First-principles data

Task: estimate the DFT-PBEsol result for D022-TiGa3.
Answer: volume 15.2 Å³ per atom
In the lab, TiGa3 (I4/mmm) shows a volume of 15.75 Å³/atom (diffraction).

Q: What does DFT-PBE give for EuNi2Ge2 (space group I4/mmm) (uniaxially strained by -0.5% along [110])?
A: The lattice constant a is 4.128 Å, the lattice constant c is 10.08 Å, the density is 8.020 g/cm³, the mean distance to the nearest neighbour is 2.542 Å, the shortest distance from Eu to its first shell of neighbours is 3.204 Å and the longest distance from Eu to its first shell of neighbours is 3.257 Å.
In experiments on unstrained EuNi2Ge2 (ThCr2Si2-type tetragonal, I4/mmm), a = 4.144, c = 10.15 Å (300 K, quoted from earlier experiment).

Task: estimate the DFT-PBEsol result for MnFe2PdB2 (space group Cmm2) ((100) biaxial strain, ε = +1%).
Answer: volume 9.6 Å³ per atom

Q: What does DFT-PBE give for AlNbO4 (space group Imm2)?
A: The volume is 16.9 Å³ per atom.

Task: estimate the DFT-PBE result for AsPO5 (space group Cc).
Answer: calculated smallest direct gap 2.886 eV

Q: What does GLLB-SC give for KAgBrI (space group R3m) (at 1.5 GPa)?
A: The calculated band gap is 4.07 eV.

Task: estimate the optB88-vdW result for 1T-PtSe2 (space group P-3m1).
Answer: lowest optical phonon at the zone centre (negative if imaginary) 159.7 cm⁻¹

Task: estimate the DFT-PBEsol result for KBiTi2O6 (space group P4/mmm) (pressurized to 10 GPa).
Answer: lattice constant a 3.827 Å, lattice constant c 7.655 Å, density 6.513 g/cm³, mean distance to the nearest neighbour 2.057 Å, shortest distance from K to its first shell of neighbours 2.706 Å and longest distance from K to its first shell of neighbours 2.820 Å
When K0.5Bi0.5TiO3 (alloy, tetragonal, P4mm) at ambient pressure is measured, the density is 5.77 g/cm³ (ceramic, 298 K, X-ray density, powder XRD Rietveld).

Task: estimate the r2SCAN+D3(BJ) result for W3ZrS4Te4 (space group P3m1).
Answer: density of states within about 0.4 eV of the Fermi level 0.267 states/eV per atom

Task: estimate the PET-OMat-S (machine-learned potential) result for A15 Mo3Ge (space group Pm-3n).
Answer: volume 15.2 Å³ per atom

Task: estimate the PBE+U result for KMo2Mn2O10 (space group C2/m).
Answer: lattice constant a 10.12 Å, lattice constant b 6.176 Å, lattice constant c 8.683 Å and β of the conventional cell 115.9 °

Task: estimate the PET-OMAD-S (machine-learned potential) result for Sn2Si3CGe4 (space group R3m) (+3% biaxial strain in the (0001) plane).
Answer: energy relative to the unstrained cell 17.48 meV/atom and mean in-plane stress, positive in tension 4.192 GPa

Task: estimate the GW (G₀W₀@PBE) result for cubic SrTiO3 (space group Pm-3m) (uniaxially strained by +2% along [110]).
Answer: calculated band gap 3.21 eV
As measured, unstrained SrTiO3 (perovskite, Pm-3m) has a band gap of 3.3 eV.

Task: estimate the vdW-DF-cx result for a two-dimensional (2D) nanosheet of Pb2SSe (+1% uniaxial strain along the shortest lattice vector).
Answer: calculated band gap 1.21 eV

Q: What does DFT-PBE give for Li2LaSn (space group Fm-3m)?
A: The volume is 21.7 Å³ per atom.

Task: estimate the DFT-PBE result for ZrGe3O8 (space group P2/m).
Answer: volume 10.8 Å³ per atom

Task: estimate the DFT-PBE result for LaScRu2O6 (space group R3).
Answer: volume 12.2 Å³ per atom

Task: estimate the DFT-r2SCAN result for Nb4V2C3 (space group C2/m).
Answer: lattice constant a 15.87 Å, lattice constant b 3.058 Å, lattice constant c 4.864 Å, density 7.171 g/cm³, mean distance to the nearest neighbour 2.120 Å and β of the conventional cell 90.83 °

Task: estimate the DFT-PBEsol result for HfZrC2 (space group R-3m) (+3.6% shear deformation between [0001] and [1-100]).
Answer: calculated band gap 0.00 eV

Q: What does GFN1-xTB (tight binding) give for diamond-cubic Ge (pressurized to 8 GPa)?
A: The density of states within about 0.2 eV of the Fermi level is 0.046 states/eV per atom.

Task: estimate the DFT-PBE result for gamma''-FeN ((001) biaxial strain, ε = +1%).
Answer: density of states within about 0.2 eV of the Fermi level 0.661 states/eV per atom, mean Fermi velocity 3.608 10⁵ m/s, energy relative to the unstrained cell 1.415 meV/atom and mean in-plane stress, positive in tension 2.488 GPa

Task: estimate the MACE-MPA-0 (machine-learned potential) result for In4GeO8 (space group C2/m).
Answer: shear modulus (Hill average) 40.69 GPa, Young's modulus (Hill average) 103.6 GPa, Poisson's ratio (Hill average) 0.273, longitudinal speed of sound in a polycrystal 4.677 km/s, transverse speed of sound in a polycrystal 2.612 km/s and elastic Debye temperature 358.1 K

Task: estimate the SevenNet-l3i5 (machine-learned potential) result for HfWNi2 (space group Pmmm) (remark: doubtful: it relaxed to a cell whose proportions differ from the given one's by over 8%).
Answer: volume 14.8 Å³ per atom

Task: estimate the DFT-PBEsol result for KCuH3 (space group I4/mcm) (uniaxially strained by -2.4% along [110]).
Answer: calculated band gap 0.00 eV

Task: estimate the DFT-PBE result for Cs2PdCl4 (space group P4/mmm) (remark: without LO-TO splitting).
Answer: highest zone-center phonon 304 cm⁻¹

Q: What does DFT (LDA) give for a sheet of CdCl2 (-0.8% biaxial strain in its plane) (remark: without LO-TO splitting)?
A: The highest zone-center phonon is 247 cm⁻¹.

Task: estimate the DFT-PBEsol result for Ga2In3As5 (space group R3m).
Answer: volume 26.0 Å³ per atom

Task: estimate the DFT-PBEsol result for TlAsS2 (space group R-3m) (remark: without LO-TO splitting).
Answer: highest zone-center phonon 256 cm⁻¹

Task: estimate the DFT-PBEsol result for PtNi3Ge4 (space group Pm).
Answer: volume 14.0 Å³ per atom

Q: What does DFT-r2SCAN give for In2AlN3 (space group I-4m2)?
A: The shear modulus (Hill average) is 73.03 GPa, the Young's modulus (Hill average) is 190.3 GPa, the elastic constant C11 is 285.8 GPa, the elastic constant C12 is 62.92 GPa and the elastic constant C13 is 134.4 GPa.

Q: What does r2SCAN+D3(BJ) give for ZrSnSe4 (space group C2/m) (+1% uniaxial strain along [001]) (remark: doubtful)?
A: The density of states within about 0.2 eV of the Fermi level is 0.161 states/eV per atom.

Q: What does DFT-PBEsol give for CsRb3Se6 (space group Cm) (-1.5% biaxial strain in the (001) plane) (remark: doubtful)?
A: The hole mass (harmonic mean over directions) is 1.414 m_e.